zinc gallium telluride (ZnGa2Te4) [I-4], on the lattice of CdGa2Te4 | DFT (LDA) | hole conductivity effective mass (directional harmonic mean): 0.220 m_0
hafnium iron boride (Hf3Fe5B2) [P4/mbm] | DFT-PBE | magnetic moment: 0.13 μ_B/atom
Ti2InC MAX phase | LDA (VWN) | average DOS within approximately ±0.2 eV of the Fermi level: 0.311 states/eV per atom
strontium aluminum titanium oxide (SrAl2TiO6) [I-42m] | RPBE | calculated bandgap energy: 1.34 eV
Al-Ni compound Al3Ni2 [R-3m], +2% biaxial strain in the (11-20) plane | EAM (force field) | strain energy per atom: 4.359 meV atom⁻¹ | average in-plane normal stress (+ tensile, − compressive): 2.360 GPa
InSb3S6 [R3m] | vdW-DF-C09 (remark: doubtful: it includes the strain energy of another functional's geometry) | enthalpy of formation: -0.51 eV per atom
Ta-Nb-Ru compound TaNbRu2 [P4mm], at 8 GPa | DFT-PBEsol | lattice parameter a: 2.999 Å | c-axis length: 26.86 Å | theoretical density: 13.08 g/cm³ | average nearest-neighbor distance: 2.668 Å | shortest bond length from Ta to its first coordination sphere: 2.625 Å | maximum first-shell bond length around tantalum: 3.363 Å
Hf2N2S [P63/mmc], -3% biaxial strain in the (0001) plane | DFT-PBEsol | effective mass of electrons: 0.40 m_0
zinc-blende ZnTe | PET-MAD-S 1.6 (machine-learned potential) | volume per atom: 28.5 Å3/atom [lab value: volume = 28.22 Å³/atom (diffraction)]
alpha-manganese arsenide | rVV10 | average DOS within approximately ±0.2 eV of the Fermi level: 0.748 states/eV per atom | mean Fermi speed: 3.184 10⁵ m/s | degree of spin polarisation around EF: -20.37 % | maximum atom-resolved spin moment: 2.798 μB [lab value: ordered moment = 3.5 μB (NiAs type, powder, for Mn, 130 K, magnetic form factor extrapolated to zero scattering vector, neutron diffraction)]
yttrium scandium indium nitride (Y2ScInN4) [R-3m], +3% biaxial strain in the (10-10) plane | DFT-PBE (remark: doubtful) | effective mass of electrons: 0.46 m_0
Ag2ClI [R-3m] | PET-OMat-S (machine-learned potential) | volume per atom: 25.6 Å3/atom
scandium indium boride (ScIn3B3) [R3m], +1.5% biaxial strain in the (0001) plane | revPBE | calculated bandgap energy: 0.00 eV
lanthanum scandium aluminum oxide (LaScAl2O6) [I-42m] | DFT-PBE | calculated bandgap energy: 3.05 eV
CdHgSeTe [I-4m2] | MACE-MPA-0 (machine-learned potential) | elastic modulus C44: 19.53 GPa | ν (Hill average): 0.338 | speed of sound (longitudinal, polycrystalline): 2.903 km s⁻¹ | aggregate shear-wave velocity VS: 1.437 km s⁻¹ | Debye temperature from elastic wave velocities: 148.6 K
tantalum vanadium carbide (Ta5VC4) [P-3m1] | PET-OMat-S (machine-learned potential) | softest optical mode frequency at q = 0 (negative if unstable): -59.55 cm-1
Al2PAs [R3m] | DFT-r2SCAN | hole conductivity effective mass (directional harmonic mean): 0.307 m_0
barium titanium ruthenium oxide (Ba2TiRuO6) [P4/mmm] | SevenNet-0 (machine-learned potential) | bulk elastic modulus: 149 GPa
rubidium sodium lithium oxide (RbNaLi2O2) [Pmn21], -1.2% uniaxial strain along [001] | PBE0@PBE | calculated direct band gap: 3.857 eV
WReS3Se [P3m1] | DFT-HSE06 | maximum atom-resolved spin moment: 0.611 μB
tin disulfide (SnS2) [I-42d] | DFT (LDA) | effective mass of electrons: 0.21 m_0
Li2VSe2 [P-4m2] | DFT-r2SCAN (remark: doubtful: it includes the strain energy of another functional's geometry) | enthalpy of formation: -1.05 eV per atom
Sn-Pb compound SnPb3 [P3m1], at 1.5 GPa | r²SCAN+SOC (remark: doubtful) | density of states at the Fermi level: 0.208 states/eV per atom
ZnAl2P2I2 [R3m], at 1 GPa | rVV10 | average DOS within approximately ±0.4 eV of the Fermi level: 0.340 states/eV per atom